We ran BEEF-vdW on PtS (platinum(II) sulfide) (P42/mmc) and found that its lattice parameter along the a axis is 3.543 Å and its lattice constant c is 6.164 Å. Experimentally, PtS (P42/mmc) has a = 3.47, c = 6.1 Å (cooperite).

We ran vdW-DF2 on spessartine (Mn3Al2Si3O12) and found that its G_iso is 79.2 GPa, its polycrystalline Young's modulus E is 202 GPa, its effective isotropic Poisson ratio is 0.277, its c11 is 260 GPa, its c12 is 96.1 GPa and its c13 is 96.1 GPa. Experimentally, it has a shear modulus of 96.3 GPa (Brillouin scattering), a Poisson's ratio of 0.274 (garnet, single crystal, 298 K, Hill average of single-crystal constants, resonance), a C11 of 310 GPa (295 K, Brillouin scattering) and a C12 of 113.5 GPa (spessartite, garnet, single crystal, 298 K, 95 mol% spessartite).

We ran RPBE on orthorhombic lanthanum rhodate and found that its average volume per atom is 13.1 A^3/atom. Experiment gives it a volume of 12.43 Å³/atom (294 K, diffraction).

When CdMoTeO6 (cadmium telluromolybdate) (P-421m) is calculated with r2SCANh, the lattice parameter along the a axis is 5.270 Å and the lattice constant c is 9.133 Å. Experiment gives CdMoTeO6 (P-421m) a = 5.284 Å (tetragonal).

When ScSI (Pmmn) is calculated with r2SCANh, the computed lowest direct bandgap is 2.78 eV.

We ran RPBE on ilmenite cobalt(II) titanate (remark: the highest of several in any direction) and found that its νLO(Γ) is 663 cm⁻¹.

When KCu3S2 (C2/m) is calculated with r2SCAN+rVV10, the lattice parameter along the a axis is 14.439 Å, the unit-cell parameter b is 3.845 Å, the lattice constant c is 8.159 Å and the β is 113.00 °. Experimentally, it has a = 14.773, b = 3.946, c = 8.182 Å (single crystal, X-ray diffraction, on the paper's own axes).

When cubic boron arsenide (F-43m) is calculated with LAK, the Γ-point TO mode frequency is 701 cm⁻¹. In experiments on BAs (F-43m), the zone-centre TO phonon is 695 cm⁻¹ (zinc blende, Raman scattering).

We ran G0W0 from r2SCAN, plus r2SCAN's shift by spin-orbit coupling on TlHgCl3 (Pnma) (structure from r2SCAN with the rVV10 vdW correction) and found that its computed lowest direct bandgap is 4.31 eV. As measured, it has a band gap of 2.74 eV (single crystal, 292 K, optical absorption edge).

We ran PBE+D3 on orthorhombic praseodymium scandate and found that its static k value is 25.6. Experiment gives PrScO3 (Pnma) a static permittivity of 29 (film, along b, microwave microscopy).

When Pb4Ga4GeS12 (P-421c) is calculated with optB88-vdW, the E_f is -0.66 eV/atom.

When rock-salt thulium arsenide is calculated with r2SCAN, the lattice parameter along the a axis is 5.718 Å. In experiments on TmAs (Fm-3m), a = 5.711 Å (NaCl type).